compound, space group, system, method, result, measured
La2RuAlO6, R-3, -1% uniaxial strain along [0001], PBEsol, lattice constant a 5.551 Å; lattice constant c 12.88 Å; density 7.272 g/cm³; mean distance to the nearest neighbour 2.012 Å; shortest distance from O to its first shell of neighbours 1.894 Å; longest distance from O to its first shell of neighbours 2.032 Å, -
LaInN2, P4/mmm, at 3 GPa, r2SCAN, lattice constant a 3.558 Å; lattice constant c 4.952 Å; density 7.462 g/cm³; mean distance to the nearest neighbour 2.476 Å; shortest distance from In to its first shell of neighbours 2.476 Å; longest distance from In to its first shell of neighbours 2.516 Å, -
monoclinic SiGe2N4, #11, under 4 GPa, PBEsol, lattice constant a 7.823 Å; lattice constant b 3.005 Å; lattice constant c 7.856 Å; density 4.739 g/cm³; mean distance to the nearest neighbour 1.767 Å; shortest distance from N to its first shell of neighbours 1.721 Å, -
monoclinic ordered Zr0.25Ti0.75Si0.5Ge0.5, #6, -, r2SCAN, lattice constant a 5.161 Å; lattice constant b 3.670 Å; lattice constant c 7.281 Å; density 5.616 g/cm³; mean distance to the nearest neighbour 2.539 Å; β of the conventional cell 110.7 °, -
trigonal ordered Cd0.5Zn0.5S, #156, "ε_[0001] = +2%, uniaxial", PBEsol, lattice constant a 3.914 Å; lattice constant c 6.662 Å; density 4.546 g/cm³; mean distance to the nearest neighbour 2.383 Å; shortest distance from Cd to its first shell of neighbours 2.494 Å; longest distance from Cd to its first shell of neighbours 2.531 Å, -
stannite Cu2HgSnSe4, -, -, PBE, lattice constant a 5.940 Å; lattice constant c 11.62 Å; density 6.174 g/cm³; mean distance to the nearest neighbour 2.502 Å; shortest distance from Hg to its first shell of neighbours 2.721 Å; longest distance from Hg to its first shell of neighbours 2.721 Å, "a = 5.825 Å (tetragonal), density 6.45 g/cm³ (tetragonal, experimental density)"
LiCrP2O7, P21, -, PBE+U, lattice constant a 4.867 Å; lattice constant b 8.178 Å; lattice constant c 7.000 Å; β of the conventional cell 108.4 °, "a = 4.787, b = 8.005, c = 6.909 Å (single crystal, 296 K, single-crystal X-ray diffraction, on the paper's own axes)"
Au4Ag, C2/m, +1.5% uniaxial strain along [010], PBEsol, lattice constant a 9.518 Å; lattice constant b 2.930 Å; lattice constant c 7.018 Å; density 17.56 g/cm³; mean distance to the nearest neighbour 2.858 Å; shortest distance from Au to its first shell of neighbours 2.855 Å, -
Sr2ZrRuO6, P4/mmm, at 10 GPa, PBE, lattice constant a 4.000 Å; lattice constant c 8.001 Å; density 6.012 g/cm³; mean distance to the nearest neighbour 2.141 Å; mean distance from the Zr site to its 6 nearest neighbours 2.017 Å, -
trigonal RuCoNiSi6, #156, under biaxial strain of +1% in the (0001) plane, PBEsol, lattice constant a 3.842 Å; lattice constant c 9.518 Å; density 5.285 g/cm³; mean distance to the nearest neighbour 2.320 Å; shortest distance from Si to its first shell of neighbours 2.257 Å; longest distance from Si to its first shell of neighbours 2.919 Å, -
C15 MgCu2, -, under 10 GPa, PBEsol, lattice constant a 6.760 Å; density 6.511 g/cm³; mean distance to the nearest neighbour 2.527 Å; shortest distance from Cu to its first shell of neighbours 2.390 Å; longest distance from Cu to its first shell of neighbours 2.390 Å; change in volume -7.651 %, "MgCu2 (Fd-3m) at ambient pressure: density 5.76 g/cm³ (single crystal, 298 K); MgCu2 (Fd-3m) at ambient pressure: a = 7.021 Å (diffraction)"
ScN, Fm-3m, -1% uniaxial strain along [111], LDA, lattice constant a 4.419 Å; density 4.538 g/cm³; mean distance to the nearest neighbour 2.210 Å; shortest distance from N to its first shell of neighbours 2.210 Å; longest distance from N to its first shell of neighbours 2.210 Å; mean transverse strain 0.198 %, "unstrained ScN (Fm-3m): a = 4.44 Å (diffraction); unstrained ScN (cubic, Fm-3m): density 4.21 g/cm³ (theoretical density)"
rhombohedral Ce2SnPbO6, #146, under biaxial strain of +2% in the (0001) plane, PBEsol, lattice constant a 6.297 Å; lattice constant c 14.51 Å; density 7.019 g/cm³; mean distance to the nearest neighbour 2.234 Å; shortest distance from O to its first shell of neighbours 2.205 Å; longest distance from O to its first shell of neighbours 2.394 Å, -
trigonal Ge2SiC, #156, under 0.5 GPa, rev-vdW-DF2, lattice constant a 3.021 Å; lattice constant c 8.293 Å; density 4.697 g/cm³; mean distance to the nearest neighbour 2.061 Å; shortest distance from C to its first shell of neighbours 1.849 Å; longest distance from C to its first shell of neighbours 2.034 Å, -
orthorhombic AlOCl (aluminum chloride oxide), #59, -, PBE+D3(BJ), lattice constant a 3.149 Å; lattice constant b 3.635 Å; lattice constant c 7.825 Å; density 2.908 g/cm³; mean distance to the nearest neighbour 2.013 Å; shortest distance from O to its first shell of neighbours 1.869 Å, "a = 3.61, b = 3.62, c = 7.67 Å (diffraction, on the paper's own axes), density 2.6 g/cm³ (powder, X-ray density, X-ray diffraction)"
CdSn5O6, Cm, -1.5% uniaxial strain along [100], PBE+D3(BJ), lattice constant a 10.16 Å; lattice constant b 5.471 Å; lattice constant c 7.664 Å; density 6.462 g/cm³; mean distance to the nearest neighbour 2.201 Å; shortest distance from O to its first shell of neighbours 2.147 Å, -
Cu2In2SSe3, C2, +4.5% biaxial strain in the (100) plane, LDA, lattice constant a 12.16 Å; lattice constant b 5.889 Å; lattice constant c 5.899 Å; density 5.623 g/cm³; mean distance to the nearest neighbour 2.375 Å; shortest distance from Se to its first shell of neighbours 2.398 Å, -
trigonal Sc2Ge2Te5, #164, "ε_[1-100] = +2%, uniaxial", rev-vdW-DF2, lattice constant a 4.228 Å; lattice constant c 16.96 Å; density 5.588 g/cm³; mean distance to the nearest neighbour 2.920 Å; shortest distance from Te to its first shell of neighbours 2.846 Å; longest distance from Te to its first shell of neighbours 3.096 Å, -
trigonal SnSi5, #156, under biaxial strain of +1.2% in the (0001) plane, r2SCAN, lattice constant a 4.023 Å; lattice constant c 9.734 Å; density 3.153 g/cm³; mean distance to the nearest neighbour 2.393 Å; shortest distance from Si to its first shell of neighbours 2.342 Å; longest distance from Si to its first shell of neighbours 2.600 Å, -
Bi2Sb4Se2Te7, C2/m, +1.6% uniaxial strain along [010], PBE+D3(BJ), lattice constant a 22.00 Å; lattice constant b 4.311 Å; lattice constant c 10.08 Å; density 6.988 g/cm³; mean distance to the nearest neighbour 3.007 Å; shortest distance from Sb to its first shell of neighbours 2.967 Å, -
orthorhombic Sm2Co3C6, #65, -, PBE, lattice constant a 7.610 Å; lattice constant b 8.654 Å; lattice constant c 3.470 Å, -
monoclinic PdNi3Ge4, #6, -, PBEsol, lattice constant a 5.422 Å; lattice constant b 3.466 Å; lattice constant c 5.872 Å; density 8.622 g/cm³; mean distance to the nearest neighbour 2.362 Å; β of the conventional cell 90.23 °, -
L12 YPt3, Pm-3m, -, PBEsol, lattice constant a 4.063 Å; density 16.69 g/cm³; mean distance to the nearest neighbour 2.873 Å, a = 4.075 Å (ordered Cu3Au type)
monoclinic Au3Ag3Sn2, #6, -, PBEsol, lattice constant a 5.323 Å; lattice constant b 3.033 Å; lattice constant c 9.326 Å; density 12.70 g/cm³; mean distance to the nearest neighbour 2.867 Å; β of the conventional cell 90.21 °, -